Calculated properties

1. cubic Ga4C [P-43m]: r²SCAN mean density of states in a window of roughly ±0.2 eV centred on E_F 0.309 states/eV per atom
2. trigonal palladium ditelluride (PdTe2) [P-3m1], at 2 gigapascals: r²SCAN lattice parameter a 4.042 Å, c-axis lattice parameter 5.130 Å, density 8.275 g/cm3, average nearest-neighbour interatomic distance 2.708 Å, minimum first-shell distance around Te 2.708 Å, distance from tellurium to the furthest atom in its first coordination sphere 2.708 Å [expt.: PdTe2 (Cd(OH)2 (C6) type, P-3m1) at ambient pressure: density 8.3 g/cm³ (single crystal, X-ray density); PdTe2 (Cd(OH)2 type, P-3m1) at ambient pressure: a = 4.037, c = 5.126 Å (293 K, X-ray powder diffraction)]
3. Li2W3O9 [P-3m1]: GGA-PBEsol calculated energy band gap 0.0 eV
4. monoclinic silica (SiO2) [C2]: BLYP+D4 ΔE_f -2.9 eV per atom [expt.: SiO2 (alpha quartz, P3121): formation enthalpy -910.7 kJ/mol (single crystal, 298.15 K)]
5. TiSiC2 [P3m1]: optB88-vdW (remark: doubtful: it includes the strain energy of another functional's geometry) ΔE_f -0.3 eV per atom
6. tetragonal Pb2TiSnO6 [I4/m]: DFT-LDA density 9.048 g/cm3, average nearest-neighbour interatomic distance 2.086 Å, lattice parameter a 5.569 Å, c-axis lattice parameter 8.013 Å, ⟨d⟩ from the Pb site to its 12 NNs 2.807 Å
7. rhombohedral ordered Zr0.75Ti0.25Zn2 [R3m], uniaxial [0001] strain of +2.25%: SCAN mean density of states in a window of roughly ±0.4 eV centred on E_F 0.966 states/eV per atom
8. monoclinic ordered W0.75Mo0.25Ge0.25Si1.75 [Cm]: GGA-PBEsol ΔE_f -0.4 eV per atom
9. MoSeTe [R3m], +4.5% shear strain between [1-100] and [0001]: DFT-LDA directional harmonic mean hole mass ⟨1/m_h*⟩⁻¹ 1.056 m₀
10. orthorhombic SrH4O3 [Pmc21], (100) in-plane biaxial strain of -1.6%: optB88-vdW calculated direct band gap 4.444 eV
11. fcc silver: GGA-PBE mean density of states in a window of roughly ±0.2 eV centred on E_F 0.275 states/eV per atom, mean magnitude of the group velocity on the Fermi surface 13.92 10⁵ m/s, shear modulus (VRH average) 28.12 GPa, modulus of elasticity (Hill average) 76.45 GPa, stiffness matrix element C11 111.0 GPa, stiffness matrix element C12 80.51 GPa [expt.: shear modulus 28 GPa (single crystal), Young's modulus 75.8 GPa (298 K), C11 122 GPa (cubic, single crystal, 298 K, adiabatic), C12 94 GPa (fcc, single crystal)]
12. orthorhombic ordered Hf0.5Zr0.5Si [Pmm2], in the HfTiSi2 lattice: GGA-PBEsol mean density of states in a window of roughly ±0.4 eV centred on E_F 0.364 states/eV per atom
13. monoclinic GePb2O6 [C2]: mBJ directional harmonic mean hole mass ⟨1/m_h*⟩⁻¹ 2.646 m₀
14. dhcp aluminum, initial structure: P63/mmc: revPBE+D3(BJ) volume 15 Å^3/atom [expt.: Al (Fm-3m): volume 16.41 Å³/atom (diffraction)]
15. Hf4S7Se [P3m1], -2.25% biaxial strain in the (0001) plane: PBE+D3(BJ) lattice parameter a 7.075 Å, c-axis lattice parameter 5.872 Å, density 6.637 g/cm3, average nearest-neighbour interatomic distance 2.530 Å, minimum first-shell distance around S 2.518 Å, distance from sulfur to the furthest atom in its first coordination sphere 2.532 Å
16. tetragonal LiCuH2 [P4/mmm]: vdW-DF lowest ω_opt(Γ) (< 0 if imaginary) -638.7 cm^-1
17. trigonal SnAsBr [P3m1]: HSE calculated direct band gap 1.511 eV
18. rhombohedral scandium aluminate (ScAlO3) [R3m], uniaxial [11-20] strain of +1%: GGA-PBEsol volume 10 Å^3/atom [expt.: unstrained ScAlO3 (Pnma): volume 9.30 Å³/atom (293 K, diffraction)]
19. cubic AgInFe4O8 [F-43m]: GGA-PBE (remark: not the ground state; doubtful) maximum local spin moment 3.708 μ_B
20. tetragonal HfTaC2 [P4/mmm]: r²SCAN bulk modulus B_0 297 GPa
21. orthorhombic AgCuAl2 [Pmmm]: GGA-PBE mean density of states in a window of roughly ±0.2 eV centred on E_F 0.244 states/eV per atom, mean magnitude of the group velocity on the Fermi surface 11.26 10⁵ m/s
22. NbMoN2 [P-3m1], -3% uniaxial strain along [0001]: PET-OMAD-S (machine-learned potential) volume 10 Å^3/atom
23. LaBiGa2O6 [R32]: RPBE electron effective mass 0.42 m₀
24. tetragonal SiGe5 [I-4m2], at 1.5 gigapascals: GFN1-xTB (tight binding) lowest ω_opt(Γ) (< 0 if imaginary) 58.10 cm^-1